Simulation summary

orthorhombic HfNbTi₂O₈ (No. 35), at 5 gigapascals
functional: optB88-vdW
maximum atom-resolved spin moment: 0.255 μB

hexagonal CrMn₃O₈ (No. 186)
functional: PBE+U
maximum atom-resolved spin moment: 3.200 μB

Na3GdBr6 (R3)
functional: HSEsol
maximum atom-resolved spin moment: 6.870 μB

tetragonal MnO (No. 131)
functional: HSE06
remark: not the ground state
maximum atom-resolved spin moment: 3.096 μB
observed: MnO (rocksalt with rhombohedral distortion below the Neel temperature, Fm-3m): ordered moment = 4.892 μB (for Mn)

monoclinic TaTi₂VO₈ (No. 8)
functional: r²SCAN
maximum atom-resolved spin moment: 1.762 μB

monoclinic CoNbO₂F₂ (No. 15)
functional: PBE+U
maximum atom-resolved spin moment: 2.220 μB

hexagonal CsVBr₃ (No. 194), +4.5% biaxial (101̄0) strain at constant perpendicular cell length
functional: RPBE
remark: not the ground state
maximum atom-resolved spin moment: 2.513 μB
observed: unstrained CsVBr3 (CsNiCl3 type, P63/mmc): ordered moment = 1.8 μB (for V, extrapolated to 0 K, neutron diffraction)

cubic Cu₄FeF₇ (No. 216)
functional: r²SCAN
maximum atom-resolved spin moment: 4.120 μB

MnBi₂S₂Te₂, freestanding sheet
functional: PBEsol
maximum atom-resolved spin moment: 4.257 μB

CsCr3F10 (Fm-3m)
functional: PBE+U
maximum atom-resolved spin moment: 3.000 μB

rhombohedral LaFeS₃ (No. 160)
functional: PBE
maximum atom-resolved spin moment: 2.763 μB

tetragonal SrMnSb₂ (No. 119), at 8 gigapascals
functional: r2SCAN+rVV10
maximum atom-resolved spin moment: 3.954 μB
observed: SrMnSb2 (orthorhombic Pnma) at ambient pressure: ordered moment = 3.8 μB (for Mn, neutron diffraction)

rhodochrosite (MnCO3) (R-3c), -1% biaxial strain in the (10-10) plane
functional: PBEsol
maximum atom-resolved spin moment: 4.442 μB
strain energy: 1.274 meV per atom
average in-plane stress (σxx + σyy)/2 (tensile > 0): -1.698 GPa
observed: unstrained MnCO3 (calcite, R-3c): ordered moment = 5 μB (for Mn)

trigonal Gd₂O₂Se (No. 164), under uniaxial strain of +1.5% in the [0001] direction, other dimensions fixed
functional: SCAN
maximum atom-resolved spin moment: 6.838 μB

orthorhombic ScFe₂Ge₂ (No. 57)
functional: PBE
maximum atom-resolved spin moment: 1.980 μB

orthorhombic CrSBr (No. 59), at 6 gigapascals
functional: LDA
maximum atom-resolved spin moment: 2.628 μB
observed: CrSBr (orthorhombic FeOCl-type, Pmmn) at ambient pressure: ordered moment = 3.09 μB (for Cr, 1.8 K, neutron powder diffraction)

triclinic NaTi₂V₆O₁₃ (No. 1)
functional: r²SCAN
maximum atom-resolved spin moment: 2.140 μB

orthorhombic CsMnGeO₄ (No. 33)
functional: r²SCAN
maximum atom-resolved spin moment: 3.730 μB

CsV3F10 (Pmma)
functional: PBE+U
maximum atom-resolved spin moment: 1.900 μB

Ni3PF12 (Im-3m)
functional: r²SCAN
maximum atom-resolved spin moment: 1.590 μB

rhombohedral Na₂MgMn₃O₈ (No. 166)
functional: PW91
maximum atom-resolved spin moment: 2.793 μB

tetragonal TaVSe₅ (No. 107)
functional: PBEsol
remark: doubtful
maximum atom-resolved spin moment: 0.163 μB

NaMgNiF6 (P-31c)
functional: PBE+U
maximum atom-resolved spin moment: 2.330 μB

monoclinic TlPbCr₂F₉ (No. 15)
functional: r²SCAN
maximum atom-resolved spin moment: 2.860 μB

Gd5Pd2Cd (I4/mcm)
functional: PBE+U
maximum atom-resolved spin moment: 7.070 μB

Na2LiCrF6 (Fm-3m)
functional: PBE+U
maximum atom-resolved spin moment: 2.900 μB

RbFeTe2 (C2/c), +1.5% biaxial strain in the (100) plane, other dimensions held
functional: PBE
maximum atom-resolved spin moment: 2.971 μB
strain energy: 1.496 meV per atom
average in-plane stress (σxx + σyy)/2 (tensile > 0): 0.471 GPa

cubic perovskite KNiF₃ (No. 221), +3% biaxial (001) strain at constant perpendicular cell length
functional: vdW-DF-cx
maximum atom-resolved spin moment: 1.566 μB
observed: unstrained KNiF3 (perovskite, Pm-3m): ordered moment = 2.2 μB (for Ni)

cubic SrBaRu₂O₆ (No. 225), -4.5% biaxial (001) strain at constant perpendicular cell length
functional: AM05
remark: doubtful
maximum atom-resolved spin moment: 0.000 μB

orthorhombic ScCoAl (No. 38)
functional: PBE
maximum atom-resolved spin moment: 0.330 μB

Ag2CoSiO4 (Pc)
functional: r²SCAN
maximum atom-resolved spin moment: 2.650 μB

cubic MnGa₄ (No. 229), uniaxially strained by -2% along [110]
functional: PBE
maximum atom-resolved spin moment: 1.173 μB
strain energy: 3.341 meV per atom
uniaxial stress (+ tensile, − compressive): -3.068 GPa
observed: unstrained MnGa4 (cubic PtHg4 type, Im-3m): ordered moment = 0.8 μB (for Mn, 1.5 K, neutron powder diffraction)